Calculated properties

Crystal	Space group	Method	Result	lab value
Ca2Sb	I4/mmm	r2SCAN+rVV10	ρ 3.58 g/cm^3; atomization energy per atom 3.47 eV atom⁻¹	Ca2Sb (I4mm): density 3.65 g/cm³ (single crystal)
CaAu2Si2	I4/mmm	PBEsol, at 300 K with vibrations	mean atomic volume at T = 300 K from the PBEsol functional with lattice vibrations 18.82 Å3/atom	volume 18.70 Å³/atom (diffraction)
Pd2GaAl2	P-3m1	GGA-PBEsol	net spin moment 0.00 Bohr magnetons per atom	-
KLi2AlF6	Imm2	r2SCAN, of the electrons alone, at long wavelengths	optical birefringence 0.008; index of refraction (n) 1.359	-